Computed values

A neutral tellurium-site vacancy (VTe) (next to 3 Cd and 1 Mg) in orthorhombic Cd₃MgSeTe₃ (#38) (32-site supercell, all Δμ = 0 relative to the elemental phases) was studied in DFT-HSE06, where its defect formation energy equals 3.15 eV. cubic VNbF₆ (#225) was studied in DFT-r2SCAN (remark: not the ground state), where its largest spin moment on one atom equals 2.307 μB. A neutral silver-on-zinc antisite defect (AgZn) in rhombohedral ZnAg₂La (#166) (supercell of 32 atoms) was studied in DFT-r2SCAN, where its density of states within about 0.4 eV of the Fermi level equals 0.644 states/eV per atom. Within DFT-PBEsol, orthorhombic Sn₄Sr (#63) (remark: doubtful: it relaxed to a cell whose proportions differ from the given one's by over 8%) is found to have a volume of 27.8 Å³/atom. In the lab, it shows a volume of 28.32 Å³/atom (293 K, diffraction). A neutral calcium-site vacancy (VCa) in monoclinic Y₃Ca₂S₆ (#12) (33-site supercell, all Δμ = 0 relative to the elemental phases) was studied in DFT-HSE06 (remark: doubtful: it includes the strain energy of another functional's geometry), where its defect formation energy equals 1.89 eV. Nitrogen incorporated on the boron sublattice (NB) in orthorhombic GaTa₅B₂ (#69) (1/8 substitution) was studied in DFT-r2SCAN, where its density of states within about 0.4 eV of the Fermi level equals 0.389 states/eV per atom. Within PET-OMat-S (machine-learned potential), tetragonal Rh₂LaSbAs (#129) is found to have an energy of formation of -0.93 eV/atom. Within DFT-r2SCAN, a rhombohedral GaZr₂N(112̄0) slab (#160) (4.8 Å thick film) is found to have a density of states within about 0.2 eV of the Fermi level of 0.635 states/eV per atom. The (10-10) surface of NiAuSn6 (R-3) (9.2 Å film) was studied in DFT-r2SCAN, where its density of states within about 0.2 eV of the Fermi level equals 0.396 states/eV per atom. Within DFT-r2SCAN, a neutral indium-site vacancy (VIn) (site 5 of 5) in triclinic AlIn₅PSb₅ (#1) (supercell of 36 atoms) is found to have a mean outward shift of the defect site's first shell of neighbours of -0.457 Å and a largest shift of a host atom of 0.730 Å. Within DFT-r2SCAN, trigonal Al₂NAs (#156) is found to have a lattice constant a of 3.533 Å and a lattice constant c of 5.892 Å. hexagonal BiInTi₄N₂ (#187) was studied in PET-OMAD-S (machine-learned potential), where its volume equals 14.6 Å³/atom. orthorhombic Sn₂Ir₂Ba (#70) was studied in PET-OMAD-S (machine-learned potential), where its lowest optical phonon at the zone centre (negative if imaginary) equals 27.21 cm⁻¹. Within DFT-PBEsol, Zn substituting for Al in YAlC (Cmcm) (1 in 12) is found to have a substitution energy of 0.65 eV. Within DFT-r2SCAN, Sc substituting for Nb (14-fold site) in Nb4W2Mo3 (P-3m1) (1 in 16) is found to have a substitution energy of 1.12 eV. Sodium incorporated on the tungsten sublattice (NaW) in MoPt2-type Pt₂W (1/9 substitution) was studied in DFT-HSE06, where its substitution energy equals 1.59 eV. Within MACE-MPA-0 (machine-learned potential), orthorhombic GaMnB (#65) (remark: without LO-TO splitting) is found to have a top optical phonon of 767 cm-1. Calcium incorporated on the barium sublattice (CaBa) (site 1 of 2) in trigonal InHf₂Ba₃O₉ (#164) (1/6 substitution) was studied in DFT-HSE06, where its density of states within about 0.4 eV of the Fermi level equals 0.654 states/eV per atom. Within r²SCAN+rVV10, the neutral oxygen self-interstitial (Oᵢ) in orthorhombic CoAuNa₂O₄ (#38) (supercell of 32 atoms) (remark: not the ground state; doubtful) is found to have a net spin moment of the cell of 8 μB and a largest spin moment on one atom of 1.620 μB. tetragonal Ru₂WTa₃ (#123) was studied in PET-MAD-S 1.6 (machine-learned potential), where its bulk modulus equals 192 GPa. Within sX-LDA, a monoclinic La₄BBrCl₄(100) slab (#12) (8.6 Å thick film) is found to have a work function of 3.11 eV. A neutral V vacancy (site 2 of 3) in Ti5V3C4 (Cm) (36-atom cell) was studied in DFT-r2SCAN, where its density of states within about 0.4 eV of the Fermi level equals 0.722 states/eV per atom. Within DFT-r2SCAN, monoclinic AgYCa₂Se₄ (#10) is found to have a lattice constant a of 7.151 Å, a lattice constant b of 4.163 Å and a lattice constant c of 7.162 Å. Within DFT-r2SCAN, a monoclinic Zn₂Cu₄Y₃(010) slab (#12) (6.4 Å thick film) is found to have a surface energy of 1.39 J/m2. Within r²SCAN+rVV10, monoclinic WReNb₂Se₈ (#8) (remark: doubtful: the average over energy may be far from the value at the Fermi level itself, and can even change the other way) is found to have a density of states within about 0.4 eV of the Fermi level of 0.332 states/eV per atom. The (100) surface of Ti2PtSi2 (P4/mbm) (12.4 Å film) was studied in DFT-PBEsol, where its density of states within about 0.2 eV of the Fermi level equals 0.765 states/eV per atom. Within MACE-MPA-0 (machine-learned potential), tetragonal Bi₂VTi₄ (#140) is found to have an elastic constant C44 of 32.51 GPa, a Poisson's ratio (Hill average) of 0.277, a longitudinal speed of sound in a polycrystal of 4.151 km/s, a transverse speed of sound in a polycrystal of 2.305 km/s and an elastic Debye temperature of 281.7 K. Within optB88-vdW, monoclinic Pb₂Sn₂MgSe₅ (#8) (remark: doubtful: it includes the strain energy of another functional's geometry) is found to have an energy of mixing from MgPb4Se5 and MgSn4Se5 in the C2/m structure of 1.898 meV/atom. Within PBEsol+DMFT, a two-dimensional (2D) nanosheet of monoclinic V₃WSe₈ (#8) (layer number N = 1) is found to have a calculated band gap of 0.00 eV. Within DFT-PBEsol, scandium incorporated on the tantalum sublattice (ScTa) in tetragonal Pd₉Ta₂Mg (#123) (1/8 substitution) (remark: doubtful) is found to have a density of states within about 0.4 eV of the Fermi level of 0.210 states/eV per atom. NaYO2 (C2/c) was studied in DFT-r2SCAN, where its calculated widest gap near the Fermi level equals 5.136 eV and its calculated gap between filled and empty levels equals 5.136 eV. Within DFT-r2SCAN, rhombohedral ZnRh₂Ba (#160) is found to have a lattice constant a of 4.403 Å, a lattice constant c of 16.60 Å, a density of 7.299 g/cm³, a mean distance to the nearest neighbour of 2.675 Å and a shortest distance between two atoms of 2.550 Å.